Simulation summary

ordered MoS1.5Te0.5, two-dimensional structure
functional: HSE06
calculated smallest direct gap: 1.929 eV

BiSc2LaO6 (#155)
functional: PBE
hole mass (harmonic mean over directions): 3.614 m_e

AgNaBr2 (#123), with the lattice vectors of NaAgCl2
functional: PBEsol
calculated band gap: 0.7 eV

Ru3VNb2Si3 (#38)
functional: PBE
remark: doubtful: it includes the strain energy of another functional's geometry
formation energy: -0.6 eV/atom

ReVS2Te2 (#187)
functional: rev-vdW-DF2
density: 7.224 g/cm³
mean distance to the nearest neighbour: 2.546 Å
lattice constant a: 3.392 Å
lattice constant c: 12.84 Å
mean distance from the V site to its 6 nearest neighbours: 2.668 Å

Mo2W2NbSi10 (#69), biaxially strained by +1.6% in the (100) plane
functional: PBE
density of states within about 0.4 eV of the Fermi level: 0.222 states/eV per atom

Pt (platinum), at a pressure of 3 GPa
functional: revPBE
density of states within about 0.2 eV of the Fermi level: 1.789 states/eV per atom
mean Fermi velocity: 4.303 10⁵ m/s

HfSSe, two-dimensional structure, ε_biax = -1% in plane
functional: PET-MAD-S 1.6 (machine-learned potential)
lowest optical phonon at the zone centre (negative if imaginary): 116.9 cm⁻¹

Co2ZnSn (P4/mmm), no spin
functional: PBE
density of states within about 0.4 eV of the Fermi level: 0.757 states/eV per atom
energy relative to the ferromagnetic start: 5.95 meV per Co atom

Au2InSb3 (#156)
functional: r2SCAN
formation energy: 0.0 eV/atom

SrMg2N2 (P-3m1), -2.4% biaxial strain in the (0001) plane
functional: PBE
remark: without LO-TO splitting
highest zone-center phonon: 488 cm-1

PtMn3 (Pm-3m)
functional: LDA
density of states within about 0.2 eV of the Fermi level: 1.454 states/eV per atom
spin polarisation near the Fermi level: 14.60 %
largest spin moment on one atom: 0.451 μB
experimental value: ordered moment = 3 μB (for Mn, give or take 0.3, at 77 K, by neutron diffraction, on a powder)

ordered WSe1.5Te0.5, two-dimensional structure, in-plane uniaxial ε = +1.5%, ⊥ shortest lattice translation
functional: HSE06@PBE
calculated band gap: 2.0 eV

ordered Cd0.5Zn0.5S (#160)
functional: PBE
remark: without LO-TO splitting
highest zone-center phonon: 309 cm-1

Cs2SeBr6 (cesium hexabromoselenate) (#225), +1% biaxial (001) strain at constant perpendicular cell length
functional: HSE06@PBE
calculated smallest direct gap: 2.896 eV

Ta3VN4O4 (Cm)
functional: r2SCAN
volume: 13 Å³/atom

ordered SnS0.5Se0.5 (#31), at a pressure of 2 GPa
functional: rVV10
lattice constant a: 4.127 Å
lattice constant b: 11.47 Å
lattice constant c: 4.385 Å
density: 5.575 g/cm³
mean distance to the nearest neighbour: 2.732 Å
shortest distance from Se to its first shell of neighbours: 2.811 Å

AlGaBN3 (#8)
functional: r2SCAN
calculated smallest direct gap: 2.713 eV

Ni3PdGe2Si2 (#6)
functional: PET-OMat-S (machine-learned potential)
lowest optical phonon at the zone centre (negative if imaginary): 112.1 cm⁻¹

demicheleite-(Cl) (bismuth sulfochloride) (#62), biaxially strained by +0.5% in the (001) plane
functional: PBE0@PBE
calculated smallest direct gap: 3.253 eV
experimental value: unstrained BiSCl (Pnma): band gap = 1.9 eV (powder)

Zr3NbC4 (R-3m), +2% biaxial strain in the (0001) plane
functional: revTPSS
density of states within about 0.2 eV of the Fermi level: 0.276 states/eV per atom

InGaCr4C2 (#187), with the lattice vectors of Cr4GaAlC2
functional: LDA
density of states within about 0.2 eV of the Fermi level: 0.750 states/eV per atom

wurtzite aluminum phosphide (#186)
functional: PET-OMAD-S (machine-learned potential)
elastic constant C44: 33.35 GPa

PbCs2Se3 (#12), at a pressure of 3 GPa
functional: WC
volume: 33 Å³/atom

CdPbSeTe (#160), biaxially strained by -1.5% in the (0001) plane
functional: RPBE
energy relative to the unstrained cell: 2.597 meV/atom
mean in-plane stress, positive in tension: -0.944 GPa

In2O3 (indium(III) oxide) (#164)
functional: RPBE
volume: 14 Å³/atom
experimental value: In2O3 (R-3c): volume = 12.61 Å³/atom (diffraction)

WSSe, two-dimensional structure
functional: HSE03
ionization potential: 5.6 eV

Pt2SnS2Te3Se, two-dimensional structure, uniaxial ε = -2.4% along the shortest lattice translation
functional: PBEsol
remark: doubtful
electron affinity: 4.2 eV

NbScCa2O6 (#87)
functional: PBE
remark: doubtful
hole mass (harmonic mean over directions): 0.826 m_e

GeSi4 (R3m)
functional: PBEsol
electron effective mass: 0.26 m_e

cubic perovskite BTO
functional: r2SCAN
formation energy: -3.4 eV/atom
experimental value: BaTiO3 (P4mm): formation enthalpy = -3.424 eV/atom

Al7Te10 (#155), biaxially strained by -0.5% in the (10-10) plane
functional: PBEsol
volume: 31 Å³/atom